Calculated properties

We ran SevenNet-0 (machine-learned potential) on wurtzite cadmium oxide (P63mc, no. 186) and found that its volume is 17.0 Å³ per atom. When CdO (Fm-3m) is measured, the volume is 12.95 Å³/atom (diffraction). We ran MACE-MPA-0 (machine-learned potential) on CuPt3 (P4/mmm, no. 123) and found that its volume is 14.8 Å³ per atom. We ran SevenNet-0 (machine-learned potential) on V3NbN4 (Pmm2, no. 25) and found that its volume is 9.5 Å³ per atom. We ran DFT-LDA on NaGa4 (I4/mmm, no. 139) and found that its volume is 19.0 Å³ per atom. Measurements on it find a volume of 20.17 Å³/atom (diffraction).